Simulation summary

compound, space group, system, theory, remark, result, measured
V, Im-3m, -, DFT-PBE, -, Poisson's ratio (Voigt–Reuss–Hill average) 0.394; aggregate compressional wave velocity VP 6.157 km/s; isotropic aggregate VS 2.579 km/s; Debye temperature ΘD from the average sound velocity 363.7 K, "Poisson's ratio = 0.35 (bcc, commercial purity), longitudinal speed of sound = 6023 m/s (293 K), transverse speed of sound = 2.78 km/s (polycrystal, 293 K), Debye temperature = 380 K (compiled low-temperature limit)"
InGaAlP3, P3m1, -, DFT-PBEsol, -, density 3.843 g/cc; mean distance to the closest neighbouring atom 2.386 Å; cell parameter a 3.952 Å; lattice constant c 9.723 Å; mean P-site bond distance (CN = 4) 2.425 Å, -
Ba2 Se3 Sn2 Te3, Cm, -, DFT (LDA), -, average volume per atom 33 A^3/atom, -
TaNbMo2P4, Amm2, -1.5% biaxial strain in the (001) plane, DFT (r2SCAN), -, cell parameter a 3.228 Å; lattice parameter b 6.398 Å; lattice constant c 11.54 Å; density 8.220 g/cc; mean distance to the closest neighbouring atom 2.457 Å; d_min(Nb–first shell) 2.486 Å, -
calcite-type ScBO3, R-3c, -, PBEsol+U, -, hole effective mass mh* harmonically averaged over directions 1.652 m₀, -
O2 Si1, C2221, -2% equibiaxial strain in (001), DFT (r2SCAN), -, E(ε) − E(0) 3.142 meV per atom; half-trace of the in-plane stress tensor (compression negative) -1.356 GPa, -
In1 N5 Sc4, R-3m, -, PET-MAD-S 1.6 (machine-learned potential), without LO-TO splitting, highest Γ-point phonon frequency 670 cm^-1, -
Ca4PSbO, I4mm, +0.8% biaxial strain in the (001) plane, SevenNet-l3i5 (machine-learned potential), -, average volume per atom 25 A^3/atom, -